Simulation summary

1. chalcopyrite MgSiAs2: DD-r²SCANH with spin-orbit coupling calculated band gap 2.0 eV [experiment: band gap 1.83 eV]
2. Bi14O16(SO2)(SO4)4 [No. 5]: DFT-HSE06 calculated band gap 1.9 eV
3. Al6Ge5 [No. 167]: DFT-HSE06 calculated band gap 0.8 eV
4. KErSe2 [No. 166]: GW (G0W0 from r²SCAN) (remark: 4f levels left out) calculated band gap 3.6 eV